{"formula": "NaCl-type terbium arsenide", "xc": "DFT (PBEsol)", "net moment [μB/atom]": 3.0}
{"formula": "Cd2SeTe", "sg": "P3m1", "xc": "bond-order (force field)", "lowest optical phonon at the zone centre (negative if imaginary) [cm⁻¹]": 55.91}
{"formula": "LuInTa2O8", "sg": "P2, No. 3", "case": "+3% isotropic strain within the (001) plane", "xc": "DFT-LDA", "energy relative to the unstrained cell [meV/atom]": 18.36, "mean in-plane stress, positive in tension [GPa]": 7.973}
{"formula": "Ti2TaMoAl12", "sg": "P4/mmm, No. 123", "xc": "DFT (PBEsol)", "volume [Å³/atom]": 15}
{"formula": "KBaPbNbO6", "sg": "F-43m, No. 216", "xc": "DFT-LDA", "remark": "doubtful: it includes the strain energy of another functional's geometry", "energy of formation [eV/atom]": -2.4}
{"formula": "GeBi2Te4", "case": "sheet, +1% biaxial strain in its plane", "xc": "DFT (PBEsol)", "energy relative to the unstrained cell [meV/atom]": 1.465, "mean in-plane stress, positive in tension [N/m]": 1.026}
{"formula": "BiSbSeTe2", "sg": "C2/m", "xc": "LDA (VWN)", "remark": "doubtful: the gap is so narrow that the bands may be crossed or inverted", "calculated smallest direct gap [eV]": 0.041}
{"formula": "MgSn3O4", "sg": "Cm, No. 8", "xc": "DFT (PBE)", "mean electron mass [m_e]": 0.65}
{"formula": "Zr2WMoS8", "sg": "Pm", "case": "+3% biaxial strain in the (001) plane", "xc": "GFN1-xTB (tight binding)", "remark": "doubtful: it relaxed to a cell whose proportions differ from the given one's by over 8%", "calculated band gap [eV]": 0.0}
{"formula": "zincblende Si0.5Ge0.5", "xc": "AM05", "shear modulus (Hill average) [GPa]": 56.83, "Young's modulus (Hill average) [GPa]": 137.8, "elastic constant C11 [GPa]": 136.7, "elastic constant C12 [GPa]": 51.37, "elastic constant C44 [GPa]": 68.85}
{"formula": "ordered Al0.5In0.5P", "sg": "P4/mmm, No. 123", "xc": "DFT-LDA", "volume [Å³/atom]": 18}
{"formula": "Pb3Ge5", "sg": "P3m1", "xc": "PET-OMat-S (machine-learned potential)", "remark": "doubtful: it relaxed to a cell whose proportions differ from the given one's by over 8%", "lowest optical phonon at the zone centre (negative if imaginary) [cm⁻¹]": 27.30}
{"formula": "NiSi", "sg": "Pmmn", "case": "+2.4% uniaxial strain along [010], other dimensions held", "xc": "WC", "density of states within about 0.2 eV of the Fermi level [states/eV per atom]": 0.281, "mean Fermi velocity [10⁵ m/s]": 5.677}
{"formula": "magnesium orthosilicate", "sg": "P6_3mc, No. 186", "xc": "RPBE", "remark": "doubtful: it includes the strain energy of another functional's geometry", "energy of formation [eV/atom]": -2.2, "measured": "Mg2SiO4 (Pnma): formation enthalpy -2174 kJ/mol (298 K)"}
{"formula": "ordered Hf0.5Zr0.5SiO4", "sg": "C222, No. 21", "case": "uniaxial [100] strain of +0.5%", "xc": "DFT (PBE)", "lowest optical phonon at the zone centre (negative if imaginary) [cm⁻¹]": 76.74}
{"formula": "gold diantimonide", "sg": "Pa-3, No. 205", "xc": "DFT-LDA", "density of states within about 0.4 eV of the Fermi level [states/eV per atom]": 0.401}
{"formula": "ordered ScGa0.5Al0.5S3", "sg": "R3, No. 146", "case": "uniaxial [0001] strain of -2%", "xc": "PET-OMAD-S+D3(BJ) (machine-learned potential)", "volume [Å³/atom]": 18}
{"formula": "CoNiSi2", "sg": "Pmn2_1, No. 31", "xc": "DFT (PBE)", "density of states within about 0.2 eV of the Fermi level [states/eV per atom]": 0.313}
{"formula": "cadmium aluminate", "sg": "Imma, No. 74", "xc": "DFT (PBEsol)", "energy of formation [eV/atom]": -2.4, "measured": "CdAl2O4 (Fd-3m): formation enthalpy -1917 kJ/mol (298 K, Kubaschewski's thermochemical tables)"}
{"formula": "ordered Al0.75In0.25P", "sg": "P-43m, No. 215", "case": "uniaxial [001] strain of +0.5%", "xc": "PBE+D3(BJ)", "volume [Å³/atom]": 22}
{"formula": "tin nitride", "sg": "P31c, No. 159", "xc": "DFT (PBEsol)", "shear modulus (Hill average) [GPa]": 44.09, "Young's modulus (Hill average) [GPa]": 117.7, "elastic constant C11 [GPa]": 179.3, "elastic constant C12 [GPa]": 90.89, "elastic constant C13 [GPa]": 85.21, "measured": "Sn3N4 (γ, spinel, Fd-3m): shear modulus 64 GPa (nanoindentation)"}
{"formula": "wurtzite aluminum nitride", "xc": "DFT-LDA", "bulk modulus [GPa]": 205, "measured": "bulk modulus 200 GPa (polycrystal, ultrasonic)"}
{"formula": "TaW3Si3Ge", "sg": "Pmm2", "case": "-0.8% biaxial strain in the (100) plane", "xc": "DFT (PBEsol)", "lattice constant a [Å]": 2.755, "lattice constant b [Å]": 4.805, "lattice constant c [Å]": 8.977, "density [g/cm³]": 12.43, "mean distance to the nearest neighbour [Å]": 2.599, "shortest distance from Ta to its first shell of neighbours [Å]": 2.659}
{"formula": "InCo3BiS2", "sg": "R-3m", "case": "-3% biaxial strain in the (0001) plane", "xc": "DFT (PBEsol)", "calculated band gap [eV]": 0.0}